Computed values

Task: estimate the PBEsol result for GaIn2N3 [P-3m1, trigonal] (-1% biaxial strain parallel to (0001)).
Answer: atomic volume 11.3 A^3/atom

Task: estimate the PBEsol result for CaS [P63/mmc, hexagonal] (uniaxial strain ε = +0.5% along [11-20]).
Answer: atomic volume 22.7 A^3/atom
Experimentally, unstrained CaS (Fm-3m) has a volume of 23.03 Å³/atom (diffraction).

Q: What does LDA give for Ag2Ga2S3Te [C2, monoclinic] (+3% biaxial strain parallel to (001))?
A: The atomic volume is 23.0 A^3/atom.

Task: estimate the SevenNet-l3i5 (machine-learned potential) result for La4Sc4SeS [C2/m].
Answer: atomic volume 26.6 A^3/atom

Q: What does r²SCAN give for O6Sc2Sr3 [I4/mmm, tetragonal] (-1.2% biaxial strain parallel to (001))?
A: The atomic volume is 14.8 A^3/atom.

Task: estimate the PBEsol result for PtTiGeSi [Pmn21].
Answer: atomic volume 15.7 A^3/atom

Q: What does r²SCAN give for Au3RhTi4 [I4/mmm, tetragonal]?
A: The atomic volume is 16.0 A^3/atom.

Q: What does r²SCAN give for CdSe4TeZn4 [R3m, rhombohedral]?
A: The atomic volume is 25.0 A^3/atom.

Q: What does MACE-MPA-0 (machine-learned potential) give for B2CLaRh2 [I4/mmm, tetragonal]?
A: The atomic volume is 13.1 A^3/atom.

Q: What does PET-OMat-S (machine-learned potential) give for NbW4RuC6 [P-6m2]?
A: The atomic volume is 10.6 A^3/atom.

Task: estimate the HSE06 result for Cs2SrPb2Se4 [C2/m].
Answer: atomic volume 37.5 A^3/atom

Task: estimate the PET-MAD-S 1.6 (machine-learned potential) result for NNaSr [Cmcm, orthorhombic].
Answer: atomic volume 17.6 A^3/atom

Q: What does r²SCAN give for AlBiO3 [P4mm, tetragonal]?
A: The atomic volume is 11.8 A^3/atom.

Task: estimate the PBEsol result for SrBi2ZrO6 [R3] (at 4 GPa).
Answer: atomic volume 14.9 A^3/atom

Q: What does r²SCAN give for IrNbRu [P63/mmc, hexagonal]?
A: The atomic volume is 15.3 A^3/atom.

Q: What does r²SCAN give for omega-Nb?
A: The atomic volume is 18.4 A^3/atom.
Experimentally, Nb (Im-3m) has a volume of 18.07 Å³/atom (diffraction).

Q: What does MACE-MPA-0 (machine-learned potential) give for hexagonal-diamond Ge [P63/mmc] (-1% uniaxial strain along [1-100])?
A: The atomic volume is 23.4 A^3/atom.
Measurements on unstrained Ge (Fd-3m) find a volume of 22.64 Å³/atom (298 K, diffraction).

Q: What does HISS give for InGa2 [I41/amd]?
A: The atomic volume is 21.3 A^3/atom.

Q: What does PET-OMat-S+D3(BJ) (machine-learned potential) give for BN [F-43m] (-1.5% uniaxial strain along [111])?
A: The atomic volume is 5.8 A^3/atom.
In experiments on unstrained BN (F-43m), the volume is 5.91 Å³/atom (diffraction).

Task: estimate the LDA result for InGeO3 [P-31m].
Answer: atomic volume 14.2 A^3/atom

Q: What does HSE06 give for HgNa2S2Se2Si [Fmm2, orthorhombic]?
A: The atomic volume is 26.4 A^3/atom.

Task: estimate the PET-OMat-S (machine-learned potential) result for Au4Mg2S7Se [P1, triclinic].
Answer: atomic volume 20.2 A^3/atom

Q: What does HSE06 give for CoHfNiSi3 [R3m, rhombohedral]?
A: The atomic volume is 14.4 A^3/atom.

Q: What does AM05 give for In3GaP2As2 [Amm2]?
A: The atomic volume is 25.5 A^3/atom.